| formula | symmetry | system | method | result | measured |
|---|---|---|---|---|---|
| AsRhF₆ | #148 | - | SevenNet-l3i5 (machine-learned potential) | mean atomic volume 14.6 A^3/atom | - |
| Cd₂SnGeAs₄ | #39 | - | PET-OMat-S (machine-learned potential) | Voigt–Reuss–Hill shear modulus 21.96 GPa; E_VRH 56.78 GPa; Γ-point frequency of the computational cell's topmost phonon branch 251.7 cm⁻¹; total energy with respect to the I4̄2m-ordered phase 1.430 meV/atom; Poisson's ratio (Voigt–Reuss–Hill average) 0.293; longitudinal acoustic velocity (polycrystalline average) 3.772 km/s | - |
| B5PAs4 | R3m | - | HSE06 hybrid DFT | average electron effective mass 0.29 mₑ | - |
| AuS₂Cl | #20 | [100] axis strained uniaxially by -1% | rev-vdW-DF2 | average electron effective mass 0.40 mₑ | - |
| C8H7BrO2 | P-1 | at 2 GPa | PET-OMat-S+D3(BJ) (machine-learned potential) | mean atomic volume 9.3 A^3/atom | C8H7BrO2 (P-1) at ambient pressure: volume 10.70 Å³/atom (173 K, diffraction) |
| TiRhCu₂Ni₂ intermetallic | #44 | - | revTPSS | electronic density of states near the Fermi level (within about 0.2 eV) 0.806 states/eV per atom | - |
| ZnCdHg₄S₂Se₄ | #8 | - | HSE06 hybrid DFT | calculated lowest direct bandgap 0.698 eV | - |
| Cu₂HgSiS₂TeSe | #1 | biaxial ε_∥ = -4.5%, (001) plane | HSE06 hybrid DFT | unit-cell edge length a 5.460 angstrom; lattice parameter b 5.468 angstrom; unit cell dimension c 6.874 angstrom; D_calc 6.044 g/cm3; average nearest-neighbor distance ⟨d_NN⟩ 2.295 angstrom; shortest Te–neighbor distance in the first coordination shell 2.488 angstrom | - |